DFT results

zinc-blende NSc (F-43m); optB86b-vdW; Voigt–Reuss–Hill shear modulus 43.34 GPa; Hill-averaged Young's modulus 118.3 GPa; single-crystal elastic constant C11 175.0 GPa; single-crystal elastic constant C12 131.7 GPa; single-crystal elastic constant C44 68.72 GPa; Voigt-Reuss-Hill Poisson ratio ν_VRH 0.365
(100) BRh3Sn surface (P4/mbm), 11.4 Å film; DFT (PBEsol); surface energy 1.94 J m⁻²
CFFrO3Pb (P-6m2); DFT (PBEsol); E_form -1.81 eV atom⁻¹
Ba2GaSr (P4/mmm), K_Ba, 1 in 16; r2SCAN+SOC; D(E) averaged from about 0.4 eV below to about 0.4 eV above EF 0.957 states/eV per atom
IrGe (Pnma); HSE06 hybrid DFT (remark: doubtful: it includes the strain energy of another functional's geometry); E_form -0.44 eV atom⁻¹ [lab value: formation enthalpy -66.21 kJ/mol (direct synthesis calorimetry)]
Al7Ba2Zn (P-4m2), neutral Al_i, 40-atom cell; DFT (PBEsol); D(E) averaged from about 0.4 eV below to about 0.4 eV above EF 0.303 states/eV per atom
AuC2SiTa4 (P-6m2), neutral Va_Au, 32-atom cell, from the pure elements; r2SCAN meta-GGA; ΔEf 2.37 eV
(100) Co2Ni8Pt surface (C2/m), 18.4 Å film; HSE06 hybrid DFT; calculated bandgap energy 0.00 eV